First-principles data

Formula & Symmetry & Case & Method & Remark & Calculated direct band gap [eV] & observed \\
\hline
YNiSb & F-43m & - & HSEsol & - & 1.57 & - \\
tetragonal lanthanum oxychloride & - & at the r²SCAN equilibrium geometry & CAM-B3LYP & - & 8.84 & - \\
defect chalcopyrite HgIn2Te4 & I-4 & - & r²SCAN0 & - & 2.17 & band gap = 0.86 eV (defect chalcopyrite (uncertain), 298 K) \\
terbium iron garnet (Tb3Fe5O12) & - & - & vdW-DF-cx & 4f levels left out & 0.65 & - \\
Cu2ZnGeSe4 & I-4 & - & OFR2 & - & 0.11 & band gap = 1.38 eV (powder, diffuse reflectance) \\
tetragonal thallium monosulfide & I4/mcm & after r2SCAN+rVV10 structural relaxation & HISS & - & 1.69 & TlS (TlS II, α-NaFeO2 type, R-3m): optical gap = 1.0 eV (298 K, high-pressure phase retained at ambient pressure, uncertainty 0.1 eV, optical absorption) \\
HgCr2S4 & Fd-3m & on the r2SCAN structure & G₀W₀@r²SCAN+U & - & 1.43 & optical gap = 1.4 eV (spinel, 298 K) \\
Rb3Ta2AsS11 & Cc & - & hybrid DFT (HSE06) & - & 2.93 & optical gap = 2.21 eV (powder, electronic absorption spectroscopy) \\
1T-zirconium(IV) sulfide & - & - & HSE06+D3 & - & 2.21 & - \\
monoclinic thallium gallium diselenide & - & after r2SCAN+rVV10 structural relaxation & r²SCAN0 & - & 2.78 & - \\
wolframite-type magnesium tungsten oxide & - & - & DFT (LDA) & - & 3.49 & band gap = 4.06 eV (wolframite, direct, optical absorption) \\
antifluorite potassium selenide & - & - & r²SCAN0 & - & 4.00 & - \\
Ni3TeO6 (nickel orthotellurate) & R3 & DFT+U geometry obtained with the r2SCAN functional & LC-ωPBE & - & 8.84 & optical gap = 2.6 eV (roughly, the onset of strong interband transitions, at 4.2 and 300 K, from optical transmittance, on a single crystal) \\
orthorhombic LuFeO3 & Pnma & on the r2SCAN+U structure & r²SCANh & - & 3.12 & optical gap = 2.06 eV (orthorhombic perovskite, powder, UV-visible absorbance) \\
chalcopyrite copper aluminum telluride & - & - & r²SCAN0 & - & 3.18 & band gap = 2.06 eV (chalcopyrite, 300 K) \\
bertrandite (Be4Si2O7(OH)2) & - & - & r²SCAN0 & - & 9.21 & - \\